Simulation summary

Pt2In3 in P-3m1, trigonal was studied in MS2, where its computed energy gap equals 0.00 eV. Mo2S3Se in P3m1, trigonal (+1.2% [11-20] uniaxial strain) was studied in PBE0@PBE, where its computed energy gap equals 1.81 eV. In the lab, Mo2S3Se (alloy, P63/mmc) shows an optical gap of 1.79 eV (1 layer, photoluminescence). A 2D sheet of TiZr2S6 was studied in LDA (VWN), where its computed energy gap equals 0.51 eV. Within r²SCAN, SiCO4 in C2221, orthorhombic is found to have a computed energy gap of 7.26 eV. IrRhAl in Pmmm, orthorhombic was studied in AM05, where its computed energy gap equals 0.00 eV. Within r2SCAN+rVV10, HfWNb2O8 in Cmm2 is found to have a computed energy gap of 0.00 eV. Ti3Al3C5 in P63/mmc, hexagonal ((0001) biaxial strain, ε∥ = +2%, ε⊥ = 0) was studied in PBEsol, where its computed energy gap equals 0.00 eV. V6AlSb in Pm-3, cubic ((111) biaxial strain, ε∥ = +3%, ε⊥ = 0) was studied in PBE, where its computed energy gap equals 0.00 eV.